First-principles data

Q: What does CHGNet 0.3.0 (machine-learned potential) give for YRhIn2 in Cmcm (+0.8% biaxial strain in the (100) plane)?
A: The energy relative to the unstrained cell is 0.248 meV/atom and the mean in-plane stress, positive in tension is 0.212 GPa.

Q: What does hybrid DFT (HSE06) give for BaAg2As2 in I4/mmm, no. 139 (keeping the BaAg2Si2 lattice)?
A: The calculated band gap is 0.0 eV.

Q: What does DFT (PBEsol) give for Ca2SiGeO6 in Fm-3m?
A: The bulk modulus is 211 GPa.

Task: estimate the DFT (PBEsol) result for TaSi3Ge4 in Pm, no. 6.
Answer: volume 22 Å³ per atom

Q: What does r2SCAN+SOC give for Hf3N4 in Pnma, no. 62 (remark: doubtful: it includes the strain energy of another functional's geometry)?
A: The energy of formation is -1.9 eV per atom.

Task: estimate the HISS result for HfAu3S4 in P-43m, no. 215 (remark: without LO-TO splitting).
Answer: top optical phonon 368 cm⁻¹

Q: What does r2SCAN+D3(BJ) give for SiTe in Cmc2_1, no. 36 (-1% biaxial strain parallel to (010))?
A: The lattice constant a is 3.794 Å, the lattice constant b is 14.86 Å, the lattice constant c is 4.018 Å, the density is 4.564 g/cm³, the mean distance to the nearest neighbour is 2.440 Å and the shortest distance from Si to its first shell of neighbours is 2.355 Å.

Task: estimate the PET-OMat-S (machine-learned potential) result for CoFe4 in C2/m, no. 12.
Answer: volume 10 Å³ per atom

Q: What does PET-OMat-S (machine-learned potential) give for NaBe4P3 in R-3m (remark: without LO-TO splitting)?
A: The top optical phonon is 672 cm⁻¹.

Task: estimate the DFT (r2SCAN) result for ZrSi4C5 in P3m1, no. 156 (remark: doubtful).
Answer: mean electronic relative permittivity 9.382 and long-wavelength refractive index (mean over directions) 3.063

Q: What does hybrid DFT (HSE06) give for Ni4AuGa3 in P4/mmm, no. 123?
A: The density of states within about 0.2 eV of the Fermi level is 0.403 states/eV per atom.

Task: estimate the DFT (PBEsol) result for ordered NbAs0.5P0.5 in R3m, no. 160 (remark: doubtful).
Answer: Drude plasma energy (along c) 6.218 eV and resistivity times mean free path, ρλ (along c) 6.312 10⁻¹⁶ Ω m²

Q: What does hybrid DFT (HSE06) give for NaLaTe2 in R-3m?
A: The mean electron mass is 0.45 electron masses.

Q: What does DFT (r2SCAN) give for NbTiGe in P-62m?
A: The density is 7.181 g/cm³, the mean distance to the nearest neighbour is 2.613 Å, the lattice constant a is 6.889 Å, the lattice constant c is 3.602 Å and the mean distance from the Nb site to its 11 nearest neighbours is 2.906 Å.

Task: estimate the DFT (r2SCAN) result for Hf2Au2InGa in P-4m2, no. 115.
Answer: highest zone-centre vibration of the computed cell 192.1 cm⁻¹ and energy of mixing from HfAuIn and HfAuGa in the F-43m structure 12.65 meV/atom

Q: What does HISS give for hawleyite (CdS)?
A: The calculated smallest direct gap is 2.570 eV.
Experiment gives it a band gap of 2.42 eV (sphalerite, 298 K).

Q: What does PBEsol+DMFT give for Ti2CoSi in F-43m, no. 216?
A: The calculated band gap is 0.0 eV.

Task: estimate the rVV10 result for RbTaOBr4 in C2, no. 5.
Answer: mean electron mass 1.16 electron masses

Task: estimate the DFT (PBEsol) result for Sc6NiRu2Ir3 in C2/m, no. 12 (uniaxial strain ∥ [010]: +2%) (remark: without LO-TO splitting).
Answer: top optical phonon 287 cm⁻¹

Q: What does DFT (PBEsol) give for KTlS in P3m1, no. 156?
A: The mean electron mass is 0.28 electron masses.

Task: estimate the DFT (PBEsol) result for Pt3P2 in P-4m2, no. 115.
Answer: lowest optical phonon at the zone centre (negative if imaginary) -34.84 cm⁻¹

Task: estimate the hybrid DFT (HSE06) result for CdHgC4N4SeS3 in P1, no. 1.
Answer: calculated band gap 3.5 eV

Task: estimate the r2SCAN+D3(BJ) result for As3P in P-1, no. 2.
Answer: energy of formation 0.0 eV per atom

Q: What does DFT (r2SCAN) give for RuB2-type OsB2?
A: The longest distance from Os to its first shell of neighbours is 2.296 Å.

Task: estimate the GW (G0W0 from PBE) result for La2CuSbS5 in Ima2, no. 46.
Answer: calculated smallest direct gap 2.572 eV
In the lab, La2CuSbS5 (Ima2) shows a band gap of 2.06 eV.

Task: estimate the DFT (r2SCAN) result for V2Cr3 in I4/mmm (-1% biaxial strain in the (110) plane).
Answer: lattice constant a 2.880 Å, lattice constant c 14.31 Å, density 7.214 g/cm³, mean distance to the nearest neighbour 2.447 Å, shortest distance from Cr to its first shell of neighbours 2.418 Å and longest distance from Cr to its first shell of neighbours 2.539 Å

Q: What does WC give for MoCu in Pmmn, no. 59?
A: The calculated band gap is 0.0 eV.

Task: estimate the DFT (PBEsol) result for Ba2CaZnC4O12 in Pm.
Answer: energy of formation -2.1 eV per atom

Task: estimate the DD-RSH-CAM result for LaYTa2O8 in P2, no. 3 ((001) plane strained biaxially by +2.4%, remaining dimensions unchanged).
Answer: calculated band gap 6.9 eV

Task: estimate the DFT (LDA) result for MgBeGe2P4 in I-4, no. 82 (keeping the MgBeSi2P4 lattice).
Answer: calculated smallest direct gap 1.000 eV

Task: estimate the DFT (LDA) result for Sn4PbGeSi2 in Cm, no. 8.
Answer: lowest optical phonon at the zone centre (negative if imaginary) 28.87 cm⁻¹

Task: estimate the rVV10 result for GePSe in P-1, no. 2.
Answer: volume 25 Å³ per atom